ordered Si2.5Ge0.5C2 (space group No. 8), +4.5% shear, axes [100] and [010] by DFT (PBE) -> density of states N(E) averaged over approximately E_F ± 0.2 eV 0.112 states/eV per atom, energy relative to the unstrained structure 6.349 meV/atom, stress in shear 3.735 GPa
CuSnO2 (space group P4/nmm) by r2SCAN meta-GGA -> density of states N(E) averaged over approximately E_F ± 0.2 eV 0.349 states/eV per atom
FeMnSSe, two-dimensional crystal, in-plane uniaxial ε = +1.2%, ⊥ shortest lattice translation by DFT-LDA (remark: doubtful) -> density of states N(E) averaged over approximately E_F ± 0.2 eV 0.706 states/eV per atom, spin polarisation near the Fermi level -32.35 %, largest local spin magnetic moment μ_spin 2.102 Bohr magnetons
GaAlNAs (space group P3m1) by DFT (PBEsol) -> density of states N(E) averaged over approximately E_F ± 0.2 eV 0.092 states/eV per atom
rock-salt yttrium monobismuthide (space group No. 225) by RPBE -> density of states N(E) averaged over approximately E_F ± 0.2 eV 0.147 states/eV per atom, G_VRH 28.72 GPa, Young's modulus E in the Hill approximation 72.50 GPa, elastic tensor component C11 118.7 GPa, elastic tensor component C12 16.80 GPa, elastic tensor component C44 19.19 GPa
PbSi3C2Ge2 (space group P3m1) by DFT (PBE) -> density of states N(E) averaged over approximately E_F ± 0.2 eV 0.188 states/eV per atom
Co6NiPt (space group No. 187), uniaxial [0001] strain of +1.6% by DFT-LDA -> density of states N(E) averaged over approximately E_F ± 0.2 eV 0.742 states/eV per atom, spin polarisation near the Fermi level -53.55 %, largest local spin magnetic moment μ_spin 1.691 Bohr magnetons
FeB-type manganese monoboride by DFT (PBEsol) -> density of states N(E) averaged over approximately E_F ± 0.2 eV 0.567 states/eV per atom, spin polarisation near the Fermi level 33.27 %, largest local spin magnetic moment μ_spin 1.742 Bohr magnetons
Mn3Sn (space group No. 194), moments aligned ferromagnetically by LDA+SOC -> density of states N(E) averaged over approximately E_F ± 0.2 eV 1.476 states/eV per atom, largest local spin magnetic moment μ_spin 1.431 Bohr magnetons [measured: Mn3Sn (P63/mmc): ordered moment 3 μB (for Mn, by neutron diffraction)]
lanthanum hexaboride (LaB6) (space group No. 221), at p = 7.5 GPa by DFT (PBEsol) -> density of states N(E) averaged over approximately E_F ± 0.2 eV 0.119 states/eV per atom
Pt2Mo-type VNi2 (space group Immm), +2% uniaxial strain along [100] by SCAN -> density of states N(E) averaged over approximately E_F ± 0.2 eV 0.844 states/eV per atom, average Fermi velocity 3.385 10⁵ m/s
Al3B5Si (space group No. 38) by DFT (PBE) -> density of states N(E) averaged over approximately E_F ± 0.2 eV 0.183 states/eV per atom
NbWCo4 (space group F-43m), -3% uniaxial strain along [001] by DFT (PBEsol) -> density of states N(E) averaged over approximately E_F ± 0.2 eV 1.676 states/eV per atom, spin polarisation near the Fermi level -3.07 %, energy relative to the unstrained structure 10.02 meV/atom, uniaxial stress (+ tensile, − compressive) -9.315 GPa
S2Te2TiW (space group No. 187), at p = 6 GPa by PBE+D3(BJ) -> density of states N(E) averaged over approximately E_F ± 0.2 eV 0.464 states/eV per atom, spin polarisation near the Fermi level 18.28 %, largest local spin magnetic moment μ_spin 0.291 Bohr magnetons
AgPd3Zn4 (space group No. 166), at p = 2 GPa by DFT (PBEsol) -> density of states N(E) averaged over approximately E_F ± 0.2 eV 0.369 states/eV per atom
MnRh2Sn (space group Fm-3m), on the lattice of MnRh2Ge by LAK -> density of states N(E) averaged over approximately E_F ± 0.2 eV 0.244 states/eV per atom, average Fermi velocity 7.015 10⁵ m/s, spin polarisation near the Fermi level 61.66 %, largest local spin magnetic moment μ_spin 3.887 Bohr magnetons